Computed values

Q: What does PBE+D3(BJ) give for In3Te4 [R-3m] (+2.4% biaxial strain in the (0001) plane, other dimensions held)?
A: The calculated electronic band gap is 0.00 eV.

Task: estimate the LDA result for TaNbO4 [Cmmm] (at 4 GPa).
Answer: calculated electronic band gap 0.00 eV

Q: What does PBEsol give for GeNi$_{3}$Pd$_{3}$Si$_{2}$ [Pm] (+3% uniaxial deformation along [100], cell otherwise fixed)?
A: The calculated electronic band gap is 0.00 eV.

Q: What does LDA give for the molybdenum tungsten selenide MoWSe$_{4}$ [P-6m2]?
A: The calculated electronic band gap is 0.88 eV.
In experiments on Mo0.5W0.5Se2 (monolayer, P63/mmc), the optical gap is 1.57 eV (monolayer, 300 K, photoluminescence).

Q: What does r2SCAN give for the rhenium molybdenum oxide ReMoO$_{6}$ [P4/nmm] (-4.5% (001) biaxial strain)?
A: The calculated electronic band gap is 0.00 eV.

Q: What does LDA give for the lanthanum yttrium aluminum oxide La$_{2}$YAlO$_{6}$ [P-6m2] (keeping the La$_{2}$ScAlO$_{6}$ lattice)?
A: The calculated electronic band gap is 3.40 eV.

Q: What does PBE give for kalsilite (KAlSiO4) [P63]?
A: The calculated electronic band gap is 4.71 eV.

Task: estimate the r2SCAN+rVV10 result for aluminum arsenate (AlAsO$_{4}$) [P3$_{2}$21].
Answer: calculated electronic band gap 4.36 eV

Q: What does MS2 give for L12 AuCu$_{3}$ [Pm-3m]?
A: The calculated electronic band gap is 0.00 eV.
In the lab, AuCu3 (Pm-3m) shows a band gap of 0 eV (a metal, no gap).

Q: What does PBEsol give for ZnCdSeTe [Pmm2]?
A: The calculated electronic band gap is 0.56 eV.

Task: estimate the LDA result for AsBrNaY [R3m] (-1% (0001) biaxial strain).
Answer: calculated electronic band gap 1.81 eV

Task: estimate the B3LYP result for the barium hafnium titanium oxide Ba$_{3}$HfTi$_{2}$O$_{9}$ [Pmm2].
Answer: calculated electronic band gap 3.91 eV

Task: estimate the PBEsol result for the scandium nickel oxide ScNiO$_{3}$ [P4mm] (under an applied pressure of 3 GPa).
Answer: calculated electronic band gap 0.00 eV

Task: estimate the PBE0@PBE result for Cd$_{3}$S$_{2}$Se [P3m1] (+1.5% (0001) biaxial strain).
Answer: calculated electronic band gap 2.21 eV

Q: What does HSE06 give for sodium bismuthate (NaBiO$_{3}$) [R3c]?
A: The calculated electronic band gap is 1.38 eV.
As measured, NaBiO3 (R-3) has a band gap of 2.6 eV.

Q: What does HSEsol give for a freestanding sheet of GaInSSe?
A: The calculated electronic band gap is 2.13 eV.